Lattice thermal conductivity at 300 K: calculated and measured

gahnite (ZnAl2O4)
- calculated, Slack's formula on r2SCAN's elastic constants: 16 W/(m K)
- calculated, DFT (PBEsol): 28.86 W/(m K)
- calculated, r2SCAN meta-GGA: 29 W/(m K)
- calculated, Boltzmann equation in the hybrid HSE06: 29.5 W/(m K)
- calculated, Boltzmann equation in r2SCAN: 29.18 W/(m K)
- experiment: 27.3 W/(m K) (thermal conductivity, ceramic, 97.0% dense, xenon flash)

BaCu2Te2 (Pnma)
- calculated, Boltzmann equation in r2SCAN+rVV10: 0.5 W/(m K)
- calculated, r2SCAN+rVV10: 0.49 W/(m K)
- calculated, Boltzmann equation in PET-MAD, on a structure that the potential relaxed and DFT didn't, by the Boltzmann equation in a learned potential: 0.65 W/(m K)
- experiment: 2.3 W/(m K) (thermal conductivity, 300 K, as-prepared, degenerate semiconductor, probably Cu-deficient)
- experiment: 0.9 W/(m K) (thermal conductivity, α-BaCu2S2 type, 298 K, without added Cu)
- experiment: 0.61 W/(m K) (thermal conductivity, polycrystal, 324 K, less the electrons' part)

CaZn2P2 (P-3m1)
- calculated, Boltzmann equation in PET-MAD, on a structure that the potential relaxed and DFT didn't, by the Boltzmann equation in a learned potential: 6.55 W/(m K)
- calculated, r2SCAN meta-GGA: 6.3 W/(m K)
- calculated, DFT (PBEsol): 6.831 W/(m K)
- calculated, PET-OMat-S (machine-learned potential): 4.917 W/(m K)
- calculated, PET-MAD-S 1.6 (machine-learned potential): 6.42 W/(m K)
- experiment: 3.3 W/(m K) (thermal conductivity, 295 K, experimental lattice thermal conductivity)

rock-salt PbTe
- calculated, DFT (PBEsol): 2.551 W/(m K)
- calculated, r2SCAN+rVV10: 1.8 W/(m K)
- calculated, Boltzmann equation in r2SCAN+rVV10: 1.77 W/(m K)
- calculated, Boltzmann equation in PBEsol: 2.43 W/(m K)
- calculated, Boltzmann equation in PET-OMAD, on a structure that the potential relaxed and DFT didn't, by the Boltzmann equation in a learned potential: 2.57 W/(m K)
- experiment: 0.022 W/(cm K), or 2.2 W/(m K) (thermal conductivity, B1)
- experiment: 2.3 W/(m K) (thermal conductivity, NaCl type, 298 K, approximate)
- experiment: 2.5 W/(m K) (thermal conductivity, 300 K)
- experiment: 2 W/(m K) (thermal conductivity, 300 K)

B1 HfN
- calculated, r2SCAN meta-GGA: 120 W/(m K)
- experiment: 21.6 W/(m K) (thermal conductivity)
- experiment: 22 W/(m K) (thermal conductivity, 298 K, typical recommended value)
- experiment: 21.8 W/(m K) (thermal conductivity, B1)

cubic spinel CoFe2O4
- calculated, r2SCAN+U: 22 W/(m K)
- experiment: 6.28 W/(m K) (thermal conductivity, inverse spinel, 298 K, approximate value)

příbramite (CuSbSe2) (Pnma)
- calculated, PET-OMAD-S (machine-learned potential): 1.314 W/(m K)
- calculated, r2SCAN+rVV10: 1.7 W/(m K)
- experiment: 1.49 W/(m K) (thermal conductivity, 300 K)
- experiment: 2 W/(m K) (thermal conductivity, polycrystal, 295 K)

orthorhombic perovskite SrRuO3
- calculated, r2SCAN meta-GGA: 4.5 W/(m K)
- experiment: 5.97 W/(m K) (thermal conductivity, perovskite)